Computed values

PBEsol+D3(BJ) run on MgCdSn4O6 (space group Pm), +1% biaxial strain in the (001) plane finished: calculated smallest direct gap = 1.028 eV
HSE run on BaTaSbO6 (space group P312) finished: calculated smallest direct gap = 4.430 eV, median energy of the optical transitions = 10.64 eV
HSE run on CoRh3Sb4S4 (space group R3) finished: calculated smallest direct gap = 1.840 eV, hole mass (harmonic mean over directions) = 0.355 m_e
GGA-PBEsol run on W3CrO12 (space group Cm), 5 GPa (remark: doubtful) finished: hole mass (harmonic mean over directions) = 1.608 m_e
rMS-RPBEl run on Ta8Hg (space group I4/mmm) finished: density of states within about 0.2 eV of the Fermi level = 0.807 states/eV per atom
GGA-PBEsol run on V3Te2Se2 (space group C2/m), nonmagnetic calculation finished: lattice constant a = 13.71 Å, lattice constant b = 3.408 Å, lattice constant c = 6.307 Å, density = 7.141 g/cm³, mean distance to the nearest neighbour = 2.489 Å
HSE run on BeZn2SeTe2 (space group Imm2) finished: formation energy = -0.63 eV per atom
r²SCAN run on Pb2ZnTe3 (space group Immm) finished: density = 7.682 g/cm³, mean distance to the nearest neighbour = 3.010 Å, lattice constant a = 4.339 Å, lattice constant b = 6.431 Å, lattice constant c = 13.36 Å, mean distance from the Pb site to its 6 nearest neighbours = 3.233 Å
SG4 run on C20H10N4O2 (space group P-1), at 1 GPa finished: hole mass (harmonic mean over directions) = 2.817 m_e
WC run on MgCu2TiTe4 (space group I-42m) finished: lowest optical phonon at the zone centre (negative if imaginary) = 33.10 cm⁻¹
PET-OMat-S (machine-learned potential) run on MnGa2BiO8 (space group Cmmm) (remark: without LO-TO splitting) finished: highest zone-center phonon frequency = 698 cm⁻¹
GGA-PBEsol run on CsCl-type TiRu, under uniaxial strain of -0.75% in the [111] direction finished: volume = 14.1 Å³ per atom [lab value: unstrained TiRu (Pm-3m): volume 14.47 Å³/atom (diffraction)]